First-principles data

- NiZnAl$_4$ [I422], Ag$_{\mathrm{Zn}}$, site fraction 1/4: r²SCAN+SOC mean density of states in a window of roughly ±0.4 eV centred on E$_F$ 0.365 states/eV per atom
- Si$_7$C$_3$Ge$_4$ [R3m], P$_{\mathrm{Ge}}$ (next to 4 Si), 8.33% P substitution: r²SCAN mean density of states in a window of roughly ±0.4 eV centred on E$_F$ 0.132 states/eV per atom
- InCu$_3$O$_2$ [R-3m]: GGA-PBEsol mean density of states in a window of roughly ±0.4 eV centred on E$_F$ 0.113 states/eV per atom
- Ru$_2$CoCuAl$_8$ [P4/mmm]: r²SCAN mean density of states in a window of roughly ±0.4 eV centred on E$_F$ 0.325 states/eV per atom
- Cu$_2$SeBr [R3m]: r²SCAN mean density of states in a window of roughly ±0.4 eV centred on E$_F$ 0.536 states/eV per atom
- NbSnSe$_4$ [P-3m1], neutral V$_{\mathrm{Se}}$ (next to 3 Sn), 24-atom host supercell: PBE+D3(BJ) mean density of states in a window of roughly ±0.4 eV centred on E$_F$ 0.408 states/eV per atom
- BaSn$_5$ [P6/mmm]: GGA-PBEsol (remark: doubtful) mean density of states in a window of roughly ±0.4 eV centred on E$_F$ 0.428 states/eV per atom
- HfZrTiN$_3$ [Imm2], neutral V$_{\mathrm{N}}$ (site 1 of 3), 30-atom host supercell: rev-vdW-DF2 mean density of states in a window of roughly ±0.4 eV centred on E$_F$ 0.398 states/eV per atom
- W$_4$Co$_4$B$_2$AsP [Pm]: DFT-LDA mean density of states in a window of roughly ±0.4 eV centred on E$_F$ 0.635 states/eV per atom
- hcp Co [P6$_3$/mmc]: GGA-PBE mean density of states in a window of roughly ±0.4 eV centred on E$_F$ 0.966 states/eV per atom, electron spin polarization in an energy window around E$_F$ -47.48 %, maximum site-projected spin moment 1.616 μ_B [experiment: ordered moment 1.71 μB (powder, for Co)]
- PdPtTe$_2$Se$_2$ [P3m1], neutral V$_{\mathrm{Pt}}$, 24-atom host supercell: GGA-PBEsol mean density of states in a window of roughly ±0.4 eV centred on E$_F$ 0.420 states/eV per atom
- ZrHfCN [R3m], neutral V$_{\mathrm{C}}$, 28-atom host supercell: GGA-PBEsol mean density of states in a window of roughly ±0.4 eV centred on E$_F$ 0.261 states/eV per atom
- NiSi2 [Fm-3m], neutral N interstitial, 24-atom cell: GGA-PBEsol mean density of states in a window of roughly ±0.4 eV centred on E$_F$ 0.264 states/eV per atom
- HfTa2NbC4 [Cmmm], Zr substituting for Ta, 25% Zr: GGA-PBE mean density of states in a window of roughly ±0.4 eV centred on E$_F$ 0.302 states/eV per atom
- NbTiO4 [Cm]: r²SCAN (remark: doubtful) mean density of states in a window of roughly ±0.4 eV centred on E$_F$ 0.369 states/eV per atom
- HfTiNbN$_3$ [C2]: GGA-PBEsol mean density of states in a window of roughly ±0.4 eV centred on E$_F$ 0.376 states/eV per atom